Calculated properties

Crystal; Space group; System; observed; Theory; Remark; Result
perovskite-type Sc3BIn; -; -; -; DFT (PBEsol); -; formation energy -0.4 eV/atom
carbon; -; atomically thin sheet, +2% uniaxial strain in its plane, at right angles to a shortest lattice vector; -; LCBOP (force field); -; "strain-induced change in total energy 9.882 meV/atom; uniaxial stress as force per unit width (positive for tension) 5.961 N/m"
tetragonal ScMn4Al8; I4/mmm; +0.5% uniaxial strain along [100]; unstrained ScMn4Al8 (I4/mmm): volume = 14.99 Å³/atom (diffraction); DFT (PBEsol); -; volume per atom 14 Å³ per atom
orthorhombic RuIr2TaO8; Cmm2; -; -; DFT (PBE); -; net spin moment 0.1 μB/atom
KNbO3; Pm-3m; -; a = 4.007 Å (perovskite, single lattice constant given, cubic cell implied), density = 4.634 g/cm³ (cubic perovskite, calculated from crystal structure); DFT (PBEsol); -; "a 3.984 Å; crystal density 4.728 g cm⁻³; mean nearest-neighbour distance 2.157 Å; smallest first-neighbour distance of potassium 2.817 Å; largest K–ligand distance in the first coordination shell 2.817 Å"
tetragonal RbAg2SbTe4; I-42m; -; -; DFT-LDA; -; formation energy -0.1 eV/atom
hexagonal CaTiCo10; P6/mmm; -; -; DFT (PBEsol); doubtful; "electronic density of states near the Fermi level (within about 0.4 eV) 1.388 states/eV per atom; spin polarization around the Fermi energy -64.68 %; largest local magnetic moment (spin contribution) 1.630 μ_B"
copper; -; -; bulk modulus = 140 GPa (293 K, soft); CHGNet 0.3.0 (machine-learned potential); -; compression modulus 171 GPa
beta-Si3N4; P63/m; started as P63/m; formation enthalpy = -828 kJ/mol, or -1.226 eV/atom (powder, 298.15 K, fluorine combustion calorimetry); PET-MAD-S 1.6 (machine-learned potential); -; formation energy -1.3 eV/atom
cubic ordered Ga0.25Sc0.75N; P-43m; -; -; DFT (PBEsol); -; "Voigt-Reuss-Hill Poisson ratio ν_VRH 0.365; polycrystalline longitudinal elastic wave velocity v_l 7.317 km s⁻¹; polycrystalline transverse sound velocity 3.377 km s⁻¹; Debye characteristic temperature from elastic data 475.4 K"
trigonal NbWS2Se2; P3m1; +3% biaxial strain in the (0001) plane; -; GFN1-xTB (tight binding); -; volume per atom 18 Å³ per atom
tetragonal SnZrO3; P4mm; -; -; DFT (PBE); -; formation energy -2.4 eV/atom
PdSi; P213; -; -; DFT (PBE); -; compression modulus 148 GPa
cubic ordered Ba0.5Sr0.5RuO3; Fm-3m; -; -; SevenNet-0 (machine-learned potential); -; formation energy -1.8 eV/atom
tetragonal FePd6Ag; P4/mmm; -; -; PET-OMat-S (machine-learned potential); -; lowest Γ-point phonon frequency excluding acoustic modes (imaginary reported as negative) 97.83 cm⁻¹
rhombohedral ordered Al0.25Ga0.75As0.25P0.75; R3m; -; -; PET-OMAD-S (machine-learned potential); -; volume per atom 21 Å³ per atom
hexagonal AuCd; P63/mmc; -; AuCd (Pm-3m): volume = 18.30 Å³/atom (diffraction); PET-OMAD-S (machine-learned potential); -; volume per atom 22 Å³ per atom
cubic MgPb2TeO6; -; -; -; HSEsol; -; calculated E_g 3.9 eV
tetragonal Ca2CrO4; I4/mmm; +3% biaxial strain in the (001) plane; -; DFT (PBE); -; lattice strain Δd/d_0 of the (001) planes -2.239 %
tetragonal ordered Ge0.25Si0.75; P-4m2; +1% biaxial strain in the (100) plane; -; Tersoff (force field); -; volume per atom 21 Å³ per atom
rhombohedral ordered In0.5Ga0.5P0.25Sb0.75; R3m; -; -; DFT (PBEsol); -; "a 4.349 Å; c lattice constant 42.74 Å; crystal density 5.444 g cm⁻³; mean nearest-neighbour distance 2.599 Å"
trigonal ordered Hf1.5Ti0.5AlC; P-3m1; P-3m1 order with 17% unlike pairs; -; r2SCAN meta-GGA; -; "electronic density of states near the Fermi level (within about 0.4 eV) 0.310 states/eV per atom; total-energy difference E − E(ordered P3m1) 0.101 meV/atom"
orthorhombic AgCuO; Cmcm; -1.5% biaxial strain in the (100) plane; -; DFT (PBEsol); -; "a 4.701 Å; b-axis lattice constant 5.778 Å; c lattice constant 5.764 Å; crystal density 7.952 g cm⁻³; mean nearest-neighbour distance 1.989 Å; smallest first-neighbour distance of oxygen 1.820 Å"
monoclinic La2NiSnO6; P21/c; spins ferromagnetic; -; DFT (PBE); -; net spin moment 0.2 μB/atom
rhombohedral In7P6As; R3m; -; -; PET-OMat-S (machine-learned potential); -; volume per atom 27 Å³ per atom
trigonal GaAlNAs; P3m1; -3% biaxial strain in the (0001) plane; -; LAK; doubtful: it includes the strain energy of another functional's geometry; strain-induced change in total energy 37.99 meV/atom
Mo4S4SeTe3; Pm; +1% biaxial strain in the (001) plane; -; r2SCAN meta-GGA; -; calculated E_g 0.7 eV
Co2Pt5NiSi8; Cm; -; -; r2SCAN meta-GGA; -; electronic density of states near the Fermi level (within about 0.4 eV) 0.233 states/eV per atom
B2 ScAl; Pm-3m; -1% biaxial strain in the (001) plane; -; optB88-vdW; without LO-TO splitting; ω_max(Γ) 269 cm⁻¹
rhombohedral ordered In1.5Ga0.5S3; R3; -; -; DFT (PBE); -; formation energy -0.5 eV/atom
tetragonal thorium germanate; I41/a; -0.75% biaxial strain in the (001) plane; unstrained ThGeO4 (I41/amd): volume = 14.24 Å³/atom (diffraction); PET-OMat-S (machine-learned potential); -; volume per atom 13 Å³ per atom
tetragonal germanium oxide; I41/amd; -; GeO2 (P42/mnm): static permittivity = 14.5 (single crystal, in the basal plane, infrared reflectance); DFT (PBEsol); -; static k value 12